Simulation summary

Q: What does GGA-PBEsol give for β-copper(I) tetraiodomercurate(II) (under uniaxial strain of -3% in the [001] direction) (remark: without LO-TO splitting)?
A: The highest Γ-point phonon frequency is 147 cm-1.

Q: What does GGA-PBEsol give for B₇N₅P₂ (I4̄m2) (at 10 GPa) (remark: without LO-TO splitting)?
A: The highest Γ-point phonon frequency is 1149 cm-1.

Task: estimate the r²SCAN result for Ta₂TiIr (Fm3̄m) (remark: without LO-TO splitting).
Answer: highest Γ-point phonon frequency 265 cm-1

Task: estimate the GGA-PBEsol result for TiW2Pt (Ama2) (remark: without LO-TO splitting).
Answer: highest Γ-point phonon frequency 349 cm-1

Q: What does GGA-PBEsol give for Pt₂CuAl (I4/mmm) (remark: without LO-TO splitting)?
A: The highest Γ-point phonon frequency is 289 cm-1.

Task: estimate the PET-OMat-S+D3(BJ) (machine-learned potential) result for YVS4 (P-1) (remark: without LO-TO splitting).
Answer: highest Γ-point phonon frequency 528 cm-1

Q: What does HSE give for chalcopyrite CuInS2 (I-42d) (+3% biaxial strain in the (001) plane) (remark: without LO-TO splitting)?
A: The highest Γ-point phonon frequency is 317 cm-1.
As measured, unstrained CuInS2 (I-42d) has a highest zone-centre phonon of 328 cm⁻¹ (infrared spectroscopy).

Q: What does GGA-PBEsol give for Mg₂YRu₂ (I4/mmm) (remark: without LO-TO splitting)?
A: The highest Γ-point phonon frequency is 334 cm-1.

Task: estimate the MACE-MPA-0 (machine-learned potential) result for Ag2HgSiTe4 (Pmn21) (remark: without LO-TO splitting).
Answer: highest Γ-point phonon frequency 299 cm-1

Q: What does PET-OMat-S (machine-learned potential) give for Pb2Sn2Se2STe (Cm) (+2% biaxial strain in the (001) plane) (remark: without LO-TO splitting)?
A: The highest Γ-point phonon frequency is 162 cm-1.

Task: estimate the GGA-PBEsol result for Cs₂GeF₂Cl₄ (I4/mmm) (at 4 GPa) (remark: without LO-TO splitting).
Answer: highest Γ-point phonon frequency 547 cm-1

Task: estimate the HISS result for MoP (P-6m2) (+1% biaxial strain in the (11-20) plane) (remark: without LO-TO splitting).
Answer: highest Γ-point phonon frequency 429 cm-1
Experiment gives unstrained MoP (P-6m2) a highest zone-centre phonon of 409 cm⁻¹ (single crystal, Raman at room temperature).

Q: What does GGA-PBEsol give for ScZrGa (P4/nmm) (remark: without LO-TO splitting)?
A: The highest Γ-point phonon frequency is 218 cm-1.

Q: What does PET-OMAD-S+D3(BJ) (machine-learned potential) give for Li2HfCl6 (P-31m) (remark: without LO-TO splitting)?
A: The highest Γ-point phonon frequency is 336 cm-1.

Task: estimate the SevenNet-0 (machine-learned potential) result for Al₆WO₁₂ (R3̄) (remark: without LO-TO splitting).
Answer: highest Γ-point phonon frequency 868 cm-1

Task: estimate the r²SCAN result for Cd₂MgS₂Te (P3m1) (remark: without LO-TO splitting).
Answer: highest Γ-point phonon frequency 303 cm-1